DFT results

Mg2Cd2HgTe5 (Imm2), +0.8% biaxial strain in the (100) plane; DFT (PBEsol); atomic volume 34.2 A^3/atom
ordered Sc0.25Ga0.25Al0.5N (R3m), +0.75% biaxial strain in the (0001) plane; PET-OMAD-S+D3(BJ) (machine-learned potential); atomic volume 11.5 A^3/atom
barium cobalt silver carbide Ba2CoAgC (P4/mmm), at 6 GPa; HSE12s+SOC (remark: doubtful: the cells may be in different spin or electronic states, so their differences needn't come from the stated change); atomic volume 22.7 A^3/atom
Zn-Pt-In compound ZnPt2In (Cmcm); DFT (PBEsol); atomic volume 15.7 A^3/atom
Ti-Al compound TiAl5 (R-3c); MS1; atomic volume 16.3 A^3/atom
Ca-In-Sn compound Ca2In3Sn (Cm); hybrid DFT (HSE06); atomic volume 27.9 A^3/atom
NiTe (nickel(II) telluride) (R-3m); BEEF-vdW; atomic volume 22.5 A^3/atom; vs measured: NiTe (P63/mmc): volume 18.45 Å³/atom (diffraction)
Y-Sc-Ni compound YSc2Ni3 (P4/mmm); DFT (LDA); atomic volume 15.4 A^3/atom
V2CAl (R-3m); DFT (PBEsol); atomic volume 11.9 A^3/atom
ordered ZnS0.25Se0.25Te0.5 (Amm2); hybrid DFT (HSE06); atomic volume 25.1 A^3/atom
Ta2O5 (Pmmn), +1.5% uniaxial strain along [010]; PET-OMAD-S (machine-learned potential) (remark: doubtful); atomic volume 13.9 A^3/atom; vs measured: unstrained Ta2O5 (Pmmm): volume 12.73 Å³/atom (diffraction)
CaTiSiO5 (calcium titanium silicate) (C2/c); DFT (r2SCAN); atomic volume 11.5 A^3/atom; vs measured: volume 11.43 Å³/atom (diffraction)
Ba-Mg-Pd-Cd compound BaMgPdCd (Cm); DFT (PBEsol); atomic volume 27.3 A^3/atom
zirconium silicide Zr3Si (Pm-3n); r2SCAN+SOC; atomic volume 20.1 A^3/atom
ScPtGa (P-6m2); LAK; atomic volume 18.1 A^3/atom
Ca-Ni-Ga compound CaNi2Ga (P63/mmc); DFT (PBEsol); atomic volume 17.4 A^3/atom
ordered Hf0.5Ti0.5Ge (R-3m); BEEF-vdW; atomic volume 18.8 A^3/atom
zircon-type yttrium orthovanadate; TM; atomic volume 13.4 A^3/atom; vs measured: volume 13.28 Å³/atom (diffraction)
ScPtC2 (P4/nmm); OFR2; atomic volume 12.3 A^3/atom
zinc blende beryllium oxide, at 2 GPa; Tersoff (force field); atomic volume 7.3 A^3/atom; vs measured: BeO (P63mc) at ambient pressure: volume 6.90 Å³/atom (diffraction)
calcium lanthanum tin oxide CaLa2SnO (P4/mmm); DFT (r2SCAN); atomic volume 25.0 A^3/atom
CuNiGe3O8 (Cm), -0.75% biaxial strain in the (100) plane; PET-OMat-S (machine-learned potential); atomic volume 10.6 A^3/atom
lanthanum nickel antimonide LaNiSb2 (P4/nmm), -0.5% biaxial strain in the (110) plane; hybrid DFT (HSE06); atomic volume 24.2 A^3/atom
Pb3Sn2SeTe4 (I4mm), -1.2% uniaxial strain along [100]; DFT (r2SCAN); atomic volume 33.0 A^3/atom